Task: estimate the PBEsol result for HfZrMo2O8 (C222).
Answer: heat of formation -2.65 eV atom⁻¹

Q: What does rSCAN give for a sheet of HfZrSe4 (+3% biaxial strain in its plane)?
A: The VBM depth below vacuum is 6.13 eV.

Task: estimate the LDA result for ordered Zr0.5Ti0.5Cl4 (P2, #3) (+1.5% biaxial strain parallel to (001)) (remark: doubtful).
Answer: hole effective mass (harmonic mean over directions) 1.339 m₀

Task: estimate the PBE result for CdZn2In2O6 (R3m, #160) (+0.8% biaxial strain parallel to (11-20)).
Answer: calculated band-gap energy 0.37 eV

Task: estimate the PBEsol result for InGa2Al3P6 (Pm, #6).
Answer: calculated density 3.421 g/cm^3, average nearest-neighbor distance 2.374 angstrom, lattice parameter along the a axis 5.511 angstrom, cell parameter along the b axis 3.907 angstrom, c 11.75 angstrom and ∠(a, c) of the conventional cell 90.02 degrees

Q: What does MACE-MPA-0 (machine-learned potential) give for TiMoCo6 (P-6m2, #187)?
A: The bulk modulus K is 197 GPa.

Task: estimate the PBEsol result for Ba3ZrHf2O9 (P4/mmm, #123) ((001) biaxial strain, ε∥ = +1%, ε⊥ = 0).
Answer: energy difference ΔE with respect to the unstrained lattice 3.371 meV/atom and average in-plane stress (tensile positive) 4.016 GPa

Measurements on MnTe (P63/mmc) find an ordered moment of 5 μB (NiAs type, for Mn).
Task: estimate the LDA result for α-manganese(II) telluride.
Answer: avg. Fermi velocity vF 2.960 10⁵ m/s and largest on-site spin moment 3.764 μ_B

Task: estimate the PBEsol result for ordered InP0.5As0.5 (P-4m2, #115).
Answer: mean atomic volume 26.8 Å^3/atom

Q: What does r2SCAN give for ordered W0.5Mo0.5O3 (Amm2, #38) (-1% biaxial strain parallel to (001))?
A: The energy difference ΔE with respect to the unstrained lattice is 2.513 meV/atom and the average in-plane stress (tensile positive) is -2.867 GPa.

Q: What does SCAN give for ScTaO4 (Cmmm)?
A: The calculated band-gap energy is 2.89 eV.

Task: estimate the PBE result for RhCo (P-3m1, #164) (ε_[11-20] = +0.5%, uniaxial).
Answer: electronic density of states near the Fermi level (within about 0.4 eV) 1.248 states/eV per atom, largest on-site spin moment 1.818 μ_B, energy difference ΔE with respect to the unstrained lattice 0.293 meV/atom and tension-positive uniaxial stress 1.535 GPa

Task: estimate the PBE result for Sc2GeSiO7 (Cm, #8) (remark: doubtful: it includes the strain energy of another functional's geometry).
Answer: heat of formation -2.84 eV atom⁻¹

Q: What does GW (G₀W₀@PBE) give for 4H-germanium carbide (-1% biaxial strain parallel to (0001))?
A: The calculated minimum direct band gap is 4.381 eV.

Task: estimate the SevenNet-l3i5 (machine-learned potential) result for AgSn3 (Cmmm).
Answer: lowest optical phonon frequency at Γ (imaginary shown as negative) -38.33 cm^-1

In the lab, unstrained ZrO2 (P21/c) shows a volume of 11.72 Å³/atom (diffraction).
Task: estimate the LDA result for anatase-type zirconium oxide (-2% biaxial strain parallel to (110)).
Answer: mean atomic volume 13.7 Å^3/atom

Task: estimate the revPBE result for AuTlTe2 (I-4m2, #119) ((001) biaxial strain, ε∥ = -2.25%, ε⊥ = 0).
Answer: electronic density of states near the Fermi level (within about 0.2 eV) 0.453 states/eV per atom and avg. Fermi velocity vF 7.029 10⁵ m/s

Q: What does PBEsol give for Pt3PdGe2Si2 (Pm, #6) (keeping the Pt3NiGe2Si2 lattice)?
A: The electronic density of states near the Fermi level (within about 0.2 eV) is 0.238 states/eV per atom.

Q: What does WC give for YGaAl2N4 (Pm, #6) (remark: doubtful: it includes the strain energy of another functional's geometry)?
A: The heat of formation is -1.11 eV atom⁻¹.

Task: estimate the PBE+D3(BJ) result for W3MoSe2Te6 (Pm, #6).
Answer: mean atomic volume 23.7 Å^3/atom

Q: What does PBE give for PtSi2C2Sn (Imm2, #44) (ε_[100] = +2%, uniaxial)?
A: The longest center-to-vertex distance in the Pt coordination polyhedron is 2.390 angstrom and the mean transverse strain ε_trans is -0.319 %.

Q: What does r2SCAN give for a free-standing 2D crystal of SbAlSe2Te (remark: doubtful)?
A: The VBM depth below vacuum is 5.17 eV.

Task: estimate the PBE+D3(BJ) result for In3Ga5TeSe7 (Cm, #8).
Answer: heat of formation -0.49 eV atom⁻¹

Task: estimate the revPBE result for Ta2W3CN4 (Amm2) (+1% uniaxial strain along [001]).
Answer: electronic density of states near the Fermi level (within about 0.2 eV) 0.330 states/eV per atom